Computed values

With HSE06, we obtain for CdAl4As4S in R3m a computed least direct gap of 2.35 eV, a density of 3.92 g/cm³ and an energy above competing phases of -10 meV/atom. Calculations on Mn$_{3}$CrS$_{6}$ in R$\bar{3}$ with r²SCAN yield a density of 3.72 g/cm³, an energy above competing phases of 72 meV/atom, a cohesive energy of 3.98 eV/atom and a states at Fermi level of 0.36 per eV per atom. With r²SCAN, we obtain for Gd3Hg5 in Cmcm a volume of 25.1 Å³ per atom. With r²SCAN, we obtain for the (01$\bar{1}$1) facet of Cu$_{8}$AlSi$_{2}$ in P$\bar{3}$m1 a work function of 4.53 eV. Calculations on ThZr$_{3}$N in P2$_{1}$ (no spin) with r²SCAN yield a computed band gap of 0.00 eV. With PET-MAD, on structures that it relaxed and DFT didn't, we obtain for the (11$\bar{2}$1) facet of ScFeGe in P$\bar{6}$2m (remark: on the FeGe side of (11−21), next to Fe and Sc) a barrier to splitting adsorbed CH4 by a learned potential, which relaxed the structures of 0.44 eV, a transition-state energy for splitting CH4 by a learned potential, which relaxed the structures of -0.10 eV and an energy of CH4's fragments side by side by a learned potential, which relaxed the structures of -1.80 eV. With r2SCAN, against HSE06's band edges, we obtain for a Sb$_{Ge}$ center in chalcopyrite magnesium germanium diphosphide a defect's donor level, below the conduction-band bottom of 0.44 eV, a defect's acceptor level, above the valence-band top of 2.02 eV, a defect's deepest level, from the nearer band edge of 0.44 eV, a peak of the defect's emission of 1.28 eV and a defect's classical barrier to capture of 1.05 eV. With r²SCAN, we obtain for V7Si in I4/mmm a mean energy of a set of vacancies of 1.21 eV. With r²SCAN, we obtain for the (021) facet of Ag$_{8}$In$_{7}$TcTe$_{8}$Se$_{8}$ in C2 a surface energy of 0.29 J/m². Calculations on a Be$_{i}$ center in BaSrO$_{2}$ in R$\bar{3}$m with r²SCAN yield a volume that one added Be atom takes up of 3.6 Å³ and a change of the cell's net moment with one Be atom added of 0.00 μB. With r²SCAN, we obtain for Y$_{2}$PbO in P4/nmm a bulk modulus of 83 GPa. With r²SCAN, we obtain for K$_{3}$AuSi$_{4}$ in Pmmn a density of 3.04 g/cm³, an energy above competing phases of -27 meV/atom and a cohesive energy of 3.29 eV/atom. With PBEsol, we obtain for TaO (tantalum(II) oxide) in Pm$\bar{3}$m a volume of 12.3 Å³ per atom. When TaO (Fm-3m) is measured, the volume is 10.50 Å³/atom (diffraction). Calculations on the (115) facet of Ni$_{15}$PdAl$_{4}$ in P4/mmm with r²SCAN (remark: on (115), O next to Al and Ni, H to Ni) yield an energy of H2O's fragments side by side in r2SCAN of -1.67 eV. Calculations on La$_{4}$YSi$_{2}$B$_{8}$ in P4/mbm with r²SCAN yield a bulk modulus of 109 GPa. Calculations on Sb$_{3}$Te$_{2}$ in P$\bar{3}$m1 with PBEsol yield a net magnetic moment of 0.00 μB per atom. With r²SCAN, we obtain for TaW$_{2}$Si$_{6}$ in C222 a computed band gap of 0.00 eV. Calculations on Ni2VAl in Fm-3m with PBEsol yield a shear modulus of 59 GPa and a Young's modulus of 162 GPa. With r²SCAN, we obtain for a V$_{Y}^{0}$ center in LaY in R3m (Y-rich) a formation energy of 1.76 eV. With r²SCAN, we obtain for BaSrCuSi in Amm2 a net magnetic moment of 0.00 μB per atom. With r2SCAN+rVV10, we obtain for Ra$_{3}$Y$_{4}$O$_{9}$ in R$\bar{3}$ a volume of 17.3 Å³ per atom. With r²SCAN, we obtain for the (221) facet of Hf$_{8}$C$_{3}$N$_{2}$ in C2/m (remark: on (221), nearest to Hf) a barrier to splitting adsorbed H2O in r2SCAN of 0.17 eV and a transition-state energy for splitting H2O in r2SCAN of -0.763 eV. Calculations on MnGa$_{7}$Mo$_{8}$O$_{32}$ in Fmm2 with HSE06 yield a computed band gap of 1.89 eV. With a fit to the RPA's screening (on r2SCAN's bands), we obtain for InSeS in P2$_{1}$/c an inverse range of the screening of 1.20 Å⁻¹. With DD-r2SCANH with spin-orbit coupling, we obtain for K$_{3}$NaSn$_{3}$Se$_{8}$ in P4/nbm a computed band gap of 2.85 eV. When K3NaSn3Se8 (tetragonal) is measured, the band gap is 2.2 eV. With HSE06+D3, we obtain for GeSbSe$_{3}$ in P$\bar{3}$1m a volume of 25.4 Å³ per atom. With r2SCAN+U, we obtain for YIn$_{11}$Mo$_{12}$O$_{48}$ in Cmmm a volume of 12.1 Å³ per atom. With r²SCAN, we obtain for the (311) surface of NiBeP in F-43m (no spin) a surface energy of 1.53 J/m². With r²SCAN, we obtain for the (212) facet of HfZnAl$_{2}$ in P4/mmm a work function of 4.20 eV. With r2SCAN+rVV10, we obtain for anti-K2NiF4-type Ca$_{4}$Bi$_{2}$O a density of 5.40 g/cm³, an energy above competing phases of -65 meV/atom and a cohesive energy of 4.16 eV/atom. With r²SCAN, we obtain for the (100) facet of Ga$_{2}$SnO$_{4}$ in Ama2 a surface energy of 0.75 J/m². Calculations on the (012) facet of Ti$_{2}$GeSi$_{3}$ in Pmmn with r²SCAN yield a work function of 4.86 eV.